Computed values

DFT-PBE gives Li3Sb (Fm-3m) (+1.2% biaxial strain in the (111) plane) (remark: without LO-TO splitting) a highest zone-center phonon of 333 cm-1.
optB88-vdW predicts that body-centered cubic Ti (remark: doubtful: the cell is unstable against strain in DFT) has an elastic constant C11 of 94.09 GPa, an elastic constant C12 of 115.1 GPa and an elastic constant C44 of 34.06 GPa.
HSE06@PBE gives AlBN2 (Cm, monoclinic) (+1% biaxial strain in the (001) plane) a computed band gap of 3.7 eV.
DFT-PBE predicts that perovskite CaMnO3 (Pnma, orthorhombic) (spins alternating (110) planes) has a magnetic moment of 0.0 μB/atom.
DFT (r2SCAN) gives SrRu2As2 (I4/mmm, tetragonal) a density of states within about 0.2 eV of the Fermi level of 0.330 states/eV per atom.
DFT (r2SCAN) gives defect chalcopyrite HgGa2S4 (I-4) (remark: doubtful: it includes the strain energy of another functional's geometry) a formation energy of -0.7 eV/atom.
DFT-PBEsol predicts that CaZrPb2Si2 (Imm2, orthorhombic) (remark: doubtful: it includes the strain energy of another functional's geometry) has a formation energy of -0.1 eV/atom.
PET-OMat-S (machine-learned potential) predicts that ordered ZnSe0.875Te0.125 (R3m, rhombohedral) (+1.5% uniaxial strain along [0001]) has a volume of 25 Å³/atom.
PET-OMat-S (machine-learned potential) gives CsTiBr3 (P63/mmc) a volume of 33 Å³/atom. When it is measured, the volume is 32.27 Å³/atom (diffraction).
hybrid DFT (HSE06) predicts that Sc2Ge2O5 (P-3m1, trigonal) has a computed band gap of 1.7 eV.
MACE-MPA-0 (machine-learned potential) gives CoAl2 (P-3m1, trigonal) (at 4 GPa) (remark: without LO-TO splitting) a highest zone-center phonon of 333 cm-1.
DFT-PBE gives SiO2 (P6322, hexagonal) (+1.2% biaxial strain in the (10-10) plane) an energy relative to the unstrained cell of 2.561 meV/atom and a mean in-plane stress, positive in tension of 2.117 GPa.
DFT-PBEsol gives BaCo2CN (Fmmm, orthorhombic) (-3% biaxial strain in the (001) plane) a lattice constant a of 8.288 Å, a lattice constant b of 8.337 Å, a lattice constant c of 9.225 Å, a density of 5.861 g/cm³, a mean distance to the nearest neighbour of 1.994 Å and a shortest distance from Ba to its first shell of neighbours of 3.185 Å.
DFT-PBEsol predicts that CrCoSb4 (P2/m, monoclinic) has a density of 8.109 g/cm³, a mean distance to the nearest neighbour of 2.549 Å, a lattice constant a of 5.818 Å, a lattice constant b of 3.210 Å, a lattice constant c of 6.555 Å and a β of the conventional cell of 90.16 °.
DFT-PBE gives ordered Sn0.2Si0.8C (P3m1, trigonal) (+0.5% biaxial strain in the (11-20) plane) a volume of 12 Å³/atom.
DFT (r2SCAN) predicts that NiCuAl2 (P2/m, monoclinic) (+1% biaxial strain in the (001) plane) has a density of states within about 0.2 eV of the Fermi level of 0.346 states/eV per atom and a mean Fermi velocity of 7.007 10⁵ m/s.
PET-OMat-S+D3(BJ) (machine-learned potential) predicts that KMgP (P4/nmm, tetragonal) (-3% biaxial strain in the (110) plane) has a volume of 23 Å³/atom.
DFT-PBEsol gives epsilon-VPO5 (Cc) a volume of 12 Å³/atom. As measured, VPO5 (Pnma) has a volume of 11.87 Å³/atom (diffraction).
PET-OMat-S (machine-learned potential) gives As3Sb (Pm, monoclinic) (-1.6% uniaxial strain along [001]) a volume of 24 Å³/atom.
PBE+D3(BJ) predicts that ordered InSe0.5S0.5 (P-3m1, trigonal) (remark: without LO-TO splitting) has a highest zone-center phonon of 274 cm-1.
RPBE predicts that wurtzite GaAs (P63mc) has a shear modulus (Hill average) of 36.78 GPa, a Young's modulus (Hill average) of 89.96 GPa, an elastic constant C11 of 109.3 GPa, an elastic constant C12 of 34.21 GPa, an elastic constant C13 of 19.00 GPa and an elastic constant C33 of 123.6 GPa. Experimentally, GaAs (F-43m) has a shear modulus of 48.7 GPa and a Young's modulus of 117 GPa.
DFT (r2SCAN) predicts that tiemannite (HgSe) has a volume of 30 Å³/atom. Experiment gives it a volume of 28.07 Å³/atom (diffraction).
rev-vdW-DF2 gives InB7N8 (Amm2) (at 4 GPa) a volume of 9 Å³/atom.
PBE+D3 gives As4SeS (P-3m1) a density of states within about 0.4 eV of the Fermi level of 0.348 states/eV per atom.
optB86b-vdW predicts that SnSi5C6 (Cm, monoclinic) (-1.2% biaxial strain in the (001) plane) has a computed smallest direct gap of 2.576 eV.
SevenNet-0 (machine-learned potential) predicts that KMgBi (P4/nmm) has a volume of 35 Å³/atom.
DFT-PBEsol predicts that HfCoSi2 (Pmmm, orthorhombic) has a volume of 14 Å³/atom.
vdW-DF-C09 predicts that MgCu2 (I4/mmm) has a density of states within about 0.2 eV of the Fermi level of 0.306 states/eV per atom and a mean Fermi velocity of 10.54 10⁵ m/s.
GW (G₀W₀@PBE) gives ordered Hg0.5Mg0.5Se (P3m1, trigonal) a computed band gap of 0.7 eV.
DFT (r2SCAN) predicts that kyanite (Al2SiO5) has a hole mass (harmonic mean over directions) of 2.408 m_e.
revPBE gives PtCu2 (P-3m1, trigonal) (+0.5% biaxial strain in the (0001) plane) a density of states within about 0.2 eV of the Fermi level of 0.387 states/eV per atom, a mean Fermi velocity of 7.852 10⁵ m/s, an energy relative to the unstrained cell of 0.678 meV/atom and a mean in-plane stress, positive in tension of 1.501 GPa.
SCAN predicts that Ga2NP (P-6m2) (on the lattice of Al2NP) (remark: doubtful) has a density of states within about 0.2 eV of the Fermi level of 0.033 states/eV per atom.